First-principles data

Compound  Space group  System  Theory  Remark  Result  experiment
galena (PbS)  -  +3% uniaxial strain along [110]  DFT-PBE  -  density 7.246 g cm⁻³; average distance from each atom to its closest neighbor 2.997 Å; distance from lead to the closest atom in its first coordination shell 2.997 Å; maximum first-shell Pb–neighbour separation r_max 3.026 Å; avg. transverse strain εT -0.898 %  unstrained PbS (cubic, Fm-3m): density = 7500 kg/m³, or 7.5 g/cm³ (299 K)
NaMo2O4  Fd-3m  -  DFT-PBEsol  not the ground state  density of electronic states g(E) within roughly 0.4 eV on either side of the Fermi level 0.633 states/eV per atom; spin polarization near the Fermi level 51.48 %  -
MnReO3F2  Cmcm  -  DFT-r2SCAN  -  calculated Eg sampled on the k-grid (possibly larger than the full-zone gap, set to 0 when less than 0.1 eV) 0.19 eV  -
51R-SiC  -  +1% biaxial strain in the (0001) plane  mBJ  -  calculated energy band gap 2.91 eV  unstrained SiC (4H polytype, P63mc): band gap = 3.26 eV
wurtzite CdO  -  -  DFT-r2SCAN  -  mean atomic volume 16.5 Å^3/atom  CdO (Fm-3m): volume = 12.94 Å³/atom (diffraction)
Pb2MnCuO4  P4/mmm  -  DFT-PBE  -  largest local spin magnetic moment μ_spin 3.405 μB  -
Co1 Ir1 Si2  P21, no. 4  -  MACE-MPA-0 (machine-learned potential)  -  mean atomic volume 12.1 Å^3/atom  -
La1 O12 V5  R-3m, no. 166  -  DFT-r2SCAN  -  net magnetization 0.22 μB/atom  -
GeSnO3  Amm2  -  RPBE  doubtful: it includes the strain energy of another functional's geometry  E_form -1.06 eV per atom  -
C4 Hf1 Si3  P3m1, no. 156  -  DFT-PBEsol  doubtful  conduction-band effective mass 0.79 mₑ  -
Cu3 O4 Zn1  P4mm, no. 99  -  PBE+D3(BJ)  -  density of electronic states g(E) within roughly 0.2 eV on either side of the Fermi level 0.383 states/eV per atom  -
tetragonal PbTiO3  P4mm, no. 99  +1.6% uniaxial strain along [110]  PET-OMat-S (machine-learned potential)  doubtful: it relaxed to a cell whose proportions differ from the given one's by over 8%  E(ε) − E(0) 1.781 meV/atom; axial stress under uniaxial loading (tensile positive) 2.655 GPa  -